| Compound | Space group | Case | experimental value | Functional | Remark | Result |
|---|---|---|---|---|---|---|
| Ge5SbTe7 | Cm | - | - | r2SCAN+rVV10 | - | volume 28.1 Å³ per atom |
| Ba₂Ag₂HfSe₅ | #12 | - | - | HSE06 | - | formation energy -1.43 eV per atom |
| Ge₂IrSi₂₁O₄₈ | #5 | - | - | r²SCAN | - | volume 12.8 Å³ per atom |
| scheelite-type scandium vanadate | - | Li on the vanadium site (Li_V) | - | the study of a defect in HSE06 (with r2SCAN's lattice and size correction) | - | defect's donor level by HSE06, below the conduction-band bottom 2.41 eV; defect's acceptor level by HSE06, above the valence-band top 1.69 eV; defect's deepest level by HSE06, from the nearer band edge 1.97 eV |
| Ho3GaSe2 | Immm | - | - | r²SCAN | - | bulk modulus 76 GPa |
| Hf₃Te₂ | #139 | - | - | rev-vdW-DF2 | - | magnetic moment 0.00 μB per atom |
| MgZn2S3 | Cc | - | - | HSE06 | - | calculated least direct gap 3.72 eV |
| alpha-Zr₅Si₄ | - | dilute Pt solute | - | r²SCAN | - | heat of solution of Pt -0.71 eV; heat of solution of Pt at saturation 1.03 eV; change of volume by one atom of Pt 4.3 Å³ |
| Sr2Au2Hg | P4/mbm | - | - | r2SCAN+rVV10 | - | volume 27.3 Å³ per atom |
| Ho₂Pt₉Ge₃ | #15 | neutral Ho monovacancy (V_Ho) | - | r²SCAN | 4f moments left out | change of the net moment by a vacancy 0.00 μB |
| willemite (zinc silicate) | - | Li on the Zn site (Li_Zn) | - | the study of a defect (r2SCAN, along one configuration coordinate) | - | defect's Huang-Rhys factor 15.6; room-temperature width of the acceptor's emission band 0.742 eV |
| In2SeS | P3m1 | (10-13) surface | - | r2SCAN+rVV10 | perhaps lowered by a distortion | surface energy 0.29 J/m² |
| vacancy-ordered double perovskite Rb2HfCl6 | Fm-3m | - | - | r2SCAN+rVV10 | - | bulk modulus 18 GPa |
| silver selenide | #62 | (210) facet | - | r2SCAN+rVV10 | - | ionization energy 5.22 eV |
| BaRhSn4 | Cmcm | - | - | r²SCAN | - | density 7.60 g/cm³; energy above competing phases 44 meV/atom; cohesive energy 3.93 eV/atom; states at Fermi level 0.41 per eV per atom |
| Ag₃SbTe₃ | #62 | - | - | r2SCAN+rVV10 | - | shear modulus 8 GPa; Young's modulus 22 GPa |
| epsilon-Ag3Sn | Pmmn | interstitial Cu | - | r²SCAN | - | binding energy of one added Cu atom -1.52 eV; volume that one added Cu atom takes up 22.7 Å³; change of the cell's net moment with one Cu atom added 0.00 μB |
| SrCu | Pm-3m | (210) surface | - | r2SCAN+rVV10 | perhaps lowered by a distortion | surface energy 0.58 J/m² |
| Be₂SnSiAs₄ | #82 | - | - | r2SCAN with spin-orbit coupling | - | linear coefficient of the conduction edge's spin splitting in r2SCAN 0.09 eV Å; share of Rashba's pattern in the conduction edge's spins in r2SCAN 0.00 %; share of the conduction edge's spins on one axis in r2SCAN 50 %; overall share of the conduction edge's spins on one axis in r2SCAN 50 %; valley splitting of the valence edge in r2SCAN 0.000 meV |
| P₄O₃S₆ | #11 | (021) facet | - | r2SCAN+rVV10 | - | surface energy 0.13 J/m² |
| VMnCoGa | #215 | - | VMnCoGa (alloy, Fm-3m): saturation moment per atom 0.0925 μB (5 K, magnetization) | r²SCAN | - | magnetic moment 0.01 μB per atom |
| Y₃InO₆ | #206 | - | - | DD-r2SCANH with spin-orbit coupling | - | excess of the least direct gap over the band gap by DD-r2SCANH 0.04 eV |
| BiAsSe3 | R3m | - | - | r2SCAN+D4 | - | shear modulus 18 GPa; Young's modulus 45 GPa |
| UMoSi | Pnma | - | - | r²SCAN | - | volume 17.5 Å³ per atom |